Computed values

* Ca6PtAg (Amm2): hybrid DFT (HSE06) DOS within ~0.2 eV of EF 0.603 states/eV per atom, Voigt–Reuss–Hill shear modulus 9.95 GPa, E_Hill 26.24 GPa, ν_VRH 0.319, longitudinal wave speed cL in a polycrystal 3.324 km/s, transverse acoustic velocity vT in polycrystalline form 1.716 km/s
* Be2PN3 (Cmc21): DFT-PBEsol computed bandgap energy 4.74 eV
* Pb2CdS3 (Immm): SevenNet-l3i5 (machine-learned potential) (remark: without LO-TO splitting) highest Γ-point phonon frequency 217 cm-1
* In3Ga5P8 (P3m1): DFT (LDA) (remark: doubtful: it includes the strain energy of another functional's geometry) E_f -0.29 eV/atom
* SnSi7 (P3m1), -2.4% axial strain in the [1-100] direction: WC DOS within ~0.2 eV of EF 0.092 states/eV per atom
* Ba2ScTaO6 (I4/m), cell parameters taken from Sr2ScTaO6: PBEsol0+SOC computed smallest valence-to-conduction band gap at the same k-point 5.395 eV [observed: unstrained Ba2ScTaO6 (Fm-3m): band gap 4.66 eV (powder, diffuse reflectance)]
* ScAl2B2N5 (Imm2): DFT (r2SCAN) hole conductivity effective mass (directional harmonic mean) 1.759 m_0
* HgCdSe2 (Cm), cell parameters taken from HgCdS2: Stillinger-Weber (force field) (remark: without LO-TO splitting) highest Γ-point phonon frequency 272 cm-1
* quartz (SiO2) (P3221), +1% (0001) biaxial strain: SCAN+rVV10 elastic strain energy 0.382 meV/atom, average in-plane normal stress (+ tensile, − compressive) 0.841 GPa
* MgLu2O4 (Cmce): SevenNet-0 (machine-learned potential) lowest zone-center optical phonon frequency (negative if imaginary) -162.5 cm-1
* Sr2PtH4 (I4/mmm): DFT (r2SCAN) electron effective mass 0.39 m_0
* Sn3Te (P4/mmm): DFT-PBEsol (remark: doubtful) DOS within ~0.2 eV of EF 0.497 states/eV per atom, mean magnitude of the group velocity on the Fermi surface 7.741 10⁵ m/s
* NaF (P63/mmc): DFT (r2SCAN) V/N 14.6 Å³/atom [observed: NaF (Fm-3m): volume 12.49 Å³/atom (341 K, diffraction)]
* HgRh2NiC (P4/mmm): DFT (r2SCAN) lowest zone-center optical phonon frequency (negative if imaginary) 79.89 cm-1
* MgZnPb2Br8 (C2/m): OFR2 hole conductivity effective mass (directional harmonic mean) 0.924 m_0
* BaC2 (C2/m): PET-MAD-S 1.6+D3(BJ) (machine-learned potential) V/N 23.2 Å³/atom
* B5N2P2Sb (R3m): PET-OMat-S (machine-learned potential) lowest zone-center optical phonon frequency (negative if imaginary) 90.33 cm-1
* Ta2Au (Fmmm): vdW-DF3-opt1 V/N 17.4 Å³/atom
* CuBC4N4 (P-43m), +2.4% (111) biaxial strain: DFT-PBEsol static k value 3.4
* GaAl2PAs2 (I-4m2): PET-MAD-S 1.6 (machine-learned potential) Voigt–Reuss–Hill shear modulus 42.02 GPa, E_Hill 104.9 GPa, elastic stiffness coefficient c11 133.4 GPa, elastic stiffness coefficient c12 24.41 GPa, elastic stiffness coefficient c13 50.79 GPa, elastic stiffness coefficient c33 106.6 GPa
* AuNiIn (F-43m): hybrid DFT (HSE06) E_f 0.14 eV/atom
* Ba2La2O2Se2S (C2/m): SevenNet-0 (machine-learned potential) bulk modulus B0 35 GPa
* Cd2MgCaSe4 (P2/m): DFT (r2SCAN) (remark: doubtful) average high-frequency dielectric constant 7.094, polarization-averaged long-wavelength refractive index 2.663
* Sc2GeTe (P63/mmc), +3.6% axial strain in the [11-20] direction: MACE-MPA-0 (machine-learned potential) (remark: without LO-TO splitting) highest Γ-point phonon frequency 243 cm-1
* RbBaSrO6Cl (R3m): DFT-PBEsol Voigt–Reuss–Hill shear modulus 29.45 GPa, E_Hill 75.78 GPa, ν_VRH 0.286, longitudinal wave speed cL in a polycrystal 4.606 km/s, transverse acoustic velocity vT in polycrystalline form 2.519 km/s
* AgCd2GaSe4 (I-4): DFT (r2SCAN) E_f -0.64 eV/atom
* RhIr7 (Fm-3m): DFT-PBEsol lowest zone-center optical phonon frequency (negative if imaginary) 112.9 cm-1
* CdLa2N2 (I4/mmm): PET-MAD-S 1.6 (machine-learned potential) (remark: doubtful: it relaxed to a cell whose proportions differ from the given one's by over 8%) Voigt–Reuss–Hill shear modulus 43.88 GPa, E_Hill 107.9 GPa, elastic stiffness coefficient c11 171.5 GPa, elastic stiffness coefficient c12 68.92 GPa, elastic stiffness coefficient c13 34.74 GPa, elastic stiffness coefficient c33 65.03 GPa
* P3S3O2 (I4/mmm): r2SCAN+D3(BJ) E_f -0.15 eV/atom
* Pb4SSe2Te (R3m): optB86b-vdW (remark: doubtful: it includes the strain energy of another functional's geometry) E_f -0.56 eV/atom
* Zr7Mo (P4/mmm), on the lattice of Ta7Mo: hybrid DFT (HSE06) computed bandgap energy 0.00 eV
* Ba2InO4 (I4/mmm): hybrid DFT (HSE06) computed bandgap energy 0.00 eV